- RaCd<sub>2</sub>As<sub>2</sub> (11-20) surface (space group P-3m1, #164), film 9.1 angstroms in thickness: HSE06 conduction band minimum below the vacuum level 3.10 eV
- HgP<sub>2</sub> (001) surface (space group P4<sub>3</sub>2<sub>1</sub>2, #96), film 9.8 angstroms in thickness: r2SCAN conduction band minimum below the vacuum level 3.47 eV
- LaAlO<sub>3</sub> (010) surface (space group C2/c, #15), film 9.8 angstroms in thickness: HSE06 conduction band minimum below the vacuum level 1.94 eV
- Rh2O3(II)-type Ga<sub>2</sub>O<sub>3</sub> (100) surface, film 3.7 angstroms in thickness: r2SCAN conduction band minimum below the vacuum level 4.43 eV [measured: Ga2O3 (C2/m): electron affinity 4 eV (single crystal, (100) face, photoemission spectroscopy)]
- Fr<sub>3</sub>IrF<sub>6</sub> (110) surface (space group Fm-3m, #225), film 6.8 angstroms in thickness: r2SCAN (remark: doubtful: the cells may differ in a second way, such as a distortion that only some of them made, so their differences needn't come from the stated change) conduction band minimum below the vacuum level 1.23 eV
- ordered Ga<sub>0.5</sub>Al<sub>0.5</sub>Bi (110) surface (space group I-42d, #122), film 9.0 angstroms in thickness: HSE06 conduction band minimum below the vacuum level 3.56 eV
- Ca<sub>4</sub>PbTe<sub>5</sub> (110) surface (space group I4/mmm, #139), film 9.5 angstroms in thickness: r²SCAN+rVV10 conduction band minimum below the vacuum level 3.13 eV
- SrW<sub>2</sub>O<sub>6</sub> (010) surface (space group C2/m, #12), film 17.6 angstroms in thickness: LDA conduction band minimum below the vacuum level 4.96 eV
- CuBO<sub>2</sub> (110) surface (space group I-42d, #122), film 9.1 angstroms in thickness: r2SCAN conduction band minimum below the vacuum level 3.42 eV
- GaNbO4 (space group Pnc2), (110) surface, 8.5 Å film: HSE06 conduction band minimum below the vacuum level 4.61 eV
- Sr<sub>2</sub>CaI<sub>6</sub>, substitutional S impurity at the I site (S<sub>I</sub>) (next to 2 Ca and 1 Sr) in a sheet, site fraction 1/18: r²SCAN+rVV10 conduction band minimum below the vacuum level 5.41 eV
- ordered In<sub>0.5</sub>Al<sub>0.5</sub>S (010) surface (space group Ima2, #46), film 13.5 angstroms in thickness: r2SCAN conduction band minimum below the vacuum level 3.75 eV